HSE gives ZnPb$_{3}$Se$_{2}$Te$_{2}$ in R$\bar{3}$m a calculated E$_{gap}$ of 0.45 eV.

r²SCAN gives PtFeHfSi$_{2}$ in I$\bar{4}$m2 (on the lattice of HfFeNiSi2) a calculated E$_{gap}$ of 0.00 eV.

HSE gives CdPbSe$_{2}$ in Amm2 (remark: doubtful: so small a gap may close between the k-points) a calculated E$_{gap}$ of 0.03 eV.

TASK predicts that SnS$_{2}$ in Fd$\bar{3}$m (+3.6% shear strain between [001] and [110]) has a calculated E$_{gap}$ of 2.00 eV. As measured, unstrained SnS2 (P-3m1) has a band gap of 2.28 eV (single crystal, XPS and inverse photoemission).

SCAN0 predicts that HfS$_{3}$ in P2$_{1}$/m (+0.5% uniaxial strain along [010]) has a calculated E$_{gap}$ of 2.87 eV. As measured, unstrained HfS3 (P21/m) has a band gap of 1.95 eV.

HSEsol predicts that C40 TiSi$_{2}$ (+1% uniaxial strain along [1-100]) has a calculated E$_{gap}$ of 0.00 eV. Experiment gives unstrained TiSi2 (ε) a band gap of 0 eV (metallic, no gap).

r²SCAN gives SnAg$_{2}$Mn in Fm$\bar{3}$m (on the lattice of MnPd2Sn) a calculated E$_{gap}$ of 0.00 eV.

r²SCAN predicts that In$_{5}$ReLa in P4/mmm has a calculated E$_{gap}$ of 0.00 eV.

r²SCAN gives galena (PbS) in Fm-3m (+1% biaxial strain in the (110) plane, other dimensions held) a calculated E$_{gap}$ of 0.72 eV. Measurements on unstrained PbS (galena, Fm-3m) find a band gap of 0.4 eV.

HSE predicts that AgNiTi$_{4}$ in P4/mmm (+2% biaxial strain in the (110) plane) has a calculated E$_{gap}$ of 0.00 eV.

GGA-PBEsol predicts that CoCuP$_{2}$O$_{7}$ in C2 (at 4 GPa) has a calculated E$_{gap}$ of 0.00 eV.

HSE06+D3(BJ) gives C$_{6}$H$_{14}$N$_{4}$O$_{4}$Te$_{2}$ in P$\bar{1}$ a calculated E$_{gap}$ of 2.62 eV.

HSE gives Be2Cd3SSe4 in I-4m2 a calculated E$_{gap}$ of 2.00 eV.

HSE gives RuCaSi$_{3}$ in Cmmm a calculated E$_{gap}$ of 0.00 eV.

GGA-PBEsol predicts that Ga$_{2}$CdO$_{4}$ spinel (at 4 GPa) has a calculated E$_{gap}$ of 1.81 eV. Measurements on Ga2CdO4 (Fd-3m) at ambient pressure find a band gap of 3.5 eV (powder, diffuse reflectance).

HSE12s predicts that Co$_{3}$Sr in R$\bar{3}$m (on the lattice of SrCu3) has a calculated E$_{gap}$ of 0.00 eV.

WC predicts that Fe$_{3}$WSi$_{2}$ in P4/mmm has a calculated E$_{gap}$ of 0.00 eV.

HSE gives NiMg$_{2}$SrF$_{8}$ in P2/m a calculated E$_{gap}$ of 6.37 eV.

r²SCAN predicts that VNi2Ga in P21/m has a calculated E$_{gap}$ of 0.00 eV.

GGA-PBEsol predicts that Ce$_{2}$AsCl$_{2}$I in P4mm (+1% uniaxial strain along [001]) has a calculated E$_{gap}$ of 0.00 eV.

RS-DDH gives ordered Cd$_{0.4}$Zn$_{0.6}$Se in I$\bar{4}$m2 (+2.4% biaxial strain in the (001) plane) a calculated E$_{gap}$ of 1.80 eV.

HSE predicts that BiYO$_{2}$Se in Cmcm (+1.2% biaxial strain in the (100) plane) has a calculated E$_{gap}$ of 2.20 eV.

r2SCAN+rVV10 gives Co$_{5}$RuW$_{2}$ in Amm2 (+3% uniaxial strain along [010], other dimensions held) a calculated E$_{gap}$ of 0.00 eV.

HSE gives 4H-GeC (-4.5% uniaxial strain along [0001]) a calculated E$_{gap}$ of 2.55 eV.

HSE gives Co$_{4}$IrTa in F$\bar{4}$3m (-1.5% biaxial strain in the (001) plane) a calculated E$_{gap}$ of 0.00 eV.

B3PW91 predicts that PtS$_{2}$Cl$_{6}$ in P$\bar{1}$ (at 1 GPa) has a calculated E$_{gap}$ of 3.40 eV.

r2SCAN-L predicts that V$_{2}$Sr$_{3}$O$_{8}$ in R$\bar{3}$m (+3% biaxial strain in the (0001) plane) has a calculated E$_{gap}$ of 3.79 eV. Experimentally, unstrained V2Sr3O8 (R-3m) has a band gap of 3.75 eV (powder, UV-vis diffuse reflectance).

DD-RSH-CAM predicts that orthorhombic PbO (+2% uniaxial strain along [010]) has a calculated E$_{gap}$ of 3.31 eV. Measurements on unstrained PbO (massicot, Pbcm) find a band gap of 2.8 eV.

GGA-PBEsol predicts that HgZnCdMgSe$_{4}$ in Pmm2 has a calculated E$_{gap}$ of 0.47 eV.

WC gives chalcopyrite GaCuSe$_{2}$ (+0.8% biaxial strain in the (110) plane) (remark: doubtful: the gap is so narrow that the bands may be crossed or inverted) a calculated E$_{gap}$ of 0.03 eV. Measurements on unstrained GaCuSe2 (chalcopyrite, I-42d) find a band gap of 1.68 eV (300 K).

WC predicts that La2Ir3GaSi4 in P-4m2 has a calculated E$_{gap}$ of 0.00 eV.

GGA-PBEsol predicts that Na2TlInBr4 in P-1 has a calculated E$_{gap}$ of 1.10 eV.